First-principles data

Cr4Sr2KP4 [C2/m] | r2SCAN+rVV10 | maximum local magnetic moment: 2.79 μB | magnetisation μ0M: 0.00 T | spin polarization ratio at the Fermi energy (absolute value): 0.00 % | lowest energy among non-FM spin configurations, referenced to FM: -157 meV per magnetic atom
Rh2KGeO6 [P2_1/m] | DFT-r2SCAN (remark: the magnetic order is undecided) | magnetic moment per atom: 0.00 μB per atom
Al2MnO5 [Cc] | DFT-r2SCAN | maximum local magnetic moment: 2.42 μB | magnetisation μ0M: 0.49 T | lowest energy among non-FM spin configurations, referenced to FM: 1 meV per magnetic atom
HfBaSe3 [Pnma], start: r²SCAN | GW (G₀W₀@r2SCAN) | theoretical energy gap: 1.44 eV
ZnLa2O4 [Cmce] | DFT-r2SCAN | volumetric mass density: 6.87 g/cm3 | formation energy ΔEcp relative to the most competing phases: 58 meV/atom | cohesive energy of the solid: 5.99 eV atom⁻¹
Pt3Si [Pnma], (021) surface | DFT-r2SCAN | WF: 5.30 eV
YN [P6_3/mmc] | DFT-r2SCAN | slope of wavenumber versus pressure for the highest mode at the Brillouin zone centre: 5.36 cm⁻¹ per GPa | −∂ln ω/∂ln V of the highest-frequency phonon at Γ: 1.68 | pressure-induced shift rate of the highest-frequency Raman peak: 5.36 cm⁻¹ per GPa | smallest zone-centre mode Grüneisen parameter γi (ω > 50 cm⁻¹): 0.45 | B (hydrostatic compression): 137 GPa | highest Γ-point phonon frequency without LO–TO splitting: 438 cm-1
Ag2CdSnSe2S2 [Pm] | r2SCAN+rVV10 | formation energy from the elements: -0.38 eV atom⁻¹
Rb2SnF4 [Pnma] | DFT-HSE06 | theoretical energy gap: 2.87 eV
SnTiCu2Cs2O6 [P2_1/m] | DFT-HSE06 | theoretical smallest direct band-gap energy Eg,dir: 2.70 eV | theoretical E_gap with SO coupling: 2.52 eV
Sr2SiS4 [P2_1/m] | GW (G₀W₀@r2SCAN) | theoretical energy gap: 4.83 eV [observed: band gap 4.35 eV (monoclinic P21/m, powder, diffuse reflectance)]
ReW5MnLa3O24 [P1] | HSEsol (remark: the magnetic order is undecided) | maximum local magnetic moment: 4.29 μB | magnetisation μ0M: 0.12 T | lowest energy among non-FM spin configurations, referenced to FM: 0.0 meV per magnetic atom
MoK3F6 [Ia-3] | DFT-r2SCAN | bulk modulus B: 36 GPa
Sc3As5O12 [I-43m] | DFT-r2SCAN | magnetic moment per atom: 0.00 μB per atom
HgBi2O4 [P2_1/c] | r2SCAN+rVV10 | bulk modulus B: 29 GPa
Ti2CrOs3 [P-3m1] | DFT-r2SCAN | volumetric mass density: 13.95 g/cm3 | formation energy ΔEcp relative to the most competing phases: 78 meV/atom | cohesive energy of the solid: 6.66 eV atom⁻¹ | DOS(EF): 0.28 per eV per atom
Al2GaTe3 [Cmc2_1] | DFT-HSE06 | theoretical energy gap: 2.24 eV
PtNi [P-3m1] | DFT-r2SCAN | bulk modulus B: 227 GPa
Au4Sb4P8BrF47 [P1] | HSE06+D3 | mean atomic volume: 16.6 Å^3/atom
Ca3WO6 [P21/c], start: r²SCAN | GW (G₀W₀@r2SCAN) | theoretical energy gap: 5.29 eV [observed: band gap 3.6 eV (powder, diffuse reflectance)]
Ni3Si [Pm-3m], (111) facet, slab: large | RPBE | ΔE_C (RPBE): 2.51 eV | ΔE_O (RPBE): 0.05 eV | carbon adsorption energy minus oxygen adsorption energy calculated with the RPBE functional: 2.46 eV
Heusler SnPd2Lu | DFT-r2SCAN | bulk modulus B: 128 GPa
YSi2 [Cmcm] | DFT-r2SCAN | mean atomic volume: 20.2 Å^3/atom [observed: YSi2 (P6/mmm): volume 17.53 Å³/atom (diffraction)]
InTe [C2/m] | HSE06+D3 | theoretical smallest direct band-gap energy Eg,dir: 1.30 eV | theoretical E_gap with SO coupling: 1.18 eV | volumetric mass density: 6.11 g/cm3 | formation energy ΔEcp relative to the most competing phases: -20 meV/atom [observed: InTe (I4/mcm): band gap 0.22 eV (polycrystal, optical absorption); InTe (tetragonal, I4/mcm): density 6.29 g/cm³]
MoZr4C5 [I4/m] | DFT-r2SCAN | mean atomic volume: 12.4 Å^3/atom
Nb3Mg2BiPb4O20 [Amm2] | DFT-HSE06 | theoretical energy gap: 0.00 eV
NaSr2Ru2Si2 [I4/mmm] | DFT-r2SCAN | volumetric mass density: 4.17 g/cm3 | formation energy ΔEcp relative to the most competing phases: -7 meV/atom | cohesive energy of the solid: 4.36 eV atom⁻¹ | DOS(EF): 0.59 per eV per atom
Cr7Se12 [C2/m], (001) surface, slab: large | RPBE | ΔE_H (RPBE): -0.33 eV | RPBE adsorption energy of OH: 0.87 eV | energy of adsorption of H minus that of OH using the Hammer–Hansen–Nørskov revised PBE (RPBE) functional: -1.20 eV
Ag2ZnGeS4 [Pc] | DFT-r2SCAN | theoretical energy gap: 1.58 eV [observed: Ag2ZnGeS4 (tetragonal, I-42m): band gap 2.5 eV]
MoGaO3 [C2/m] | r2SCAN+U | formation energy from the elements: -2.06 eV atom⁻¹
HfThPb2S6 [P2_1/c], (100) facet | DFT-r2SCAN | surface energy: 0.60 J/m²
antifluorite Na2O | TDDFT on the F centre (PBE0, in an embedded cluster) | mean F-center absorption energy (TDDFT): 3.27 eV | lowest F-center absorption energy (TDDFT): 3.27 eV | F-centre absorption band splitting by time-dependent density functional theory: 0.00 eV